Q: What does rev-vdW-DF2 give for B2 AlSc?
A: The c$_{44}$ is 88.47 GPa and the ν$_{H}$ is 0.279.

Q: What does PET-MAD-S 1.6 (machine-learned potential) give for Al$_{3}$As$_{2}$Sb (space group I$\bar{4}$m2)?
A: The c$_{44}$ is 46.76 GPa, the ν$_{H}$ is 0.259, the empirical-model Hv is 5.310 GPa, the longitudinal wave velocity of the polycrystalline aggregate is 5.268 km/s, the polycrystalline shear wave velocity is 3.003 km/s and the Debye temperature from elastic constants is 339.7 K.

Q: What does CHGNet 0.3.0 (machine-learned potential) give for BiO$_{6}$Sc$_{2}$Ti (space group R3)?
A: The c$_{44}$ is 36.57 GPa, the ν$_{H}$ is 0.374, the longitudinal wave velocity of the polycrystalline aggregate is 5.433 km/s, the polycrystalline shear wave velocity is 2.438 km/s and the Debye temperature from elastic constants is 350.9 K.

Q: What does DFT-PBE give for NPY$_{2}$ (space group P4/mmm)?
A: The c$_{44}$ is 68.12 GPa, the ν$_{H}$ is 0.202, the longitudinal wave velocity of the polycrystalline aggregate is 6.571 km/s, the polycrystalline shear wave velocity is 4.016 km/s and the Debye temperature from elastic constants is 494.8 K.

Task: estimate the DFT-PBEsol result for ZnHg2STe2 (space group P3m1).
Answer: c$_{44}$ 13.74 GPa, ν$_{H}$ 0.350, longitudinal wave velocity of the polycrystalline aggregate 3.134 km/s, polycrystalline shear wave velocity 1.504 km/s and Debye temperature from elastic constants 163.7 K

Task: estimate the DFT-PBE result for Ga$_{2}$PSb (space group P$\bar{4}$m2) (on the lattice of In2PSb) (remark: doubtful).
Answer: c$_{44}$ 25.10 GPa, ν$_{H}$ 0.008, longitudinal wave velocity of the polycrystalline aggregate 3.514 km/s, polycrystalline shear wave velocity 2.476 km/s and Debye temperature from elastic constants 253.9 K

Task: estimate the PBE+D3 result for trigonal Te (space group P3$_{2}$21).
Answer: c$_{44}$ 43.31 GPa, ν$_{H}$ 0.221, longitudinal wave velocity of the polycrystalline aggregate 3.164 km/s, polycrystalline shear wave velocity 1.893 km/s and Debye temperature from elastic constants 193.6 K
Experimentally, Te (P3221) has a C44 of 31.8 GPa (single crystal), a Poisson's ratio of 0.33 (hexagonal), a longitudinal speed of sound of 2610 m/s, a transverse speed of sound of 1.41 km/s (polycrystal, 98% dense, ultrasonic pulse-echo) and a Debye temperature of 153 K (trigonal).

Q: What does PET-OMAD-S+D3(BJ) (machine-learned potential) give for Ga$_{2}$SeTe (space group P6$_{3}$mc)?
A: The c$_{44}$ is 13.76 GPa and the ν$_{H}$ is 0.256.